Computed values

* InSbSe3 (space group P321): r2SCAN+rVV10 volume 27.4 Å³ per atom
* Ba2Cl6Mg (space group P-3, #147): r2SCAN+rVV10 volume 25.2 Å³ per atom
* CdCO3 (cadmium carbonate) (space group Cmcm, #63): r²SCAN volume 11.9 Å³ per atom; vs experimental value: CdCO3 (R-3c): volume = 11.39 Å³/atom (diffraction)
* LaMo5O72UY35 (space group P1, #1): r²SCAN volume 13.7 Å³ per atom
* Ga4MnRu3 (space group Im-3m, #229): r²SCAN volume 13.6 Å³ per atom
* O8RbU2Y (space group R-3m, #166): r²SCAN volume 14.1 Å³ per atom
* AlMoO5 (space group C2/c, #15): r2SCAN+U volume 13.5 Å³ per atom
* LiNi3O16W4 (space group P-1, #2): r2SCAN+U volume 10.6 Å³ per atom
* LiBiO2 (space group Ibam): r2SCAN+rVV10 volume 14.0 Å³ per atom; vs experimental value: volume = 14.51 Å³/atom (diffraction)
* RbIn2Te4 (space group Cmce): r2SCAN+rVV10 volume 37.2 Å³ per atom
* Cu13Nb9O36Ta3 (space group P1, #1): r²SCAN volume 13.7 Å³ per atom
* AcBrTe (space group Pnma, #62): r²SCAN volume 40.5 Å³ per atom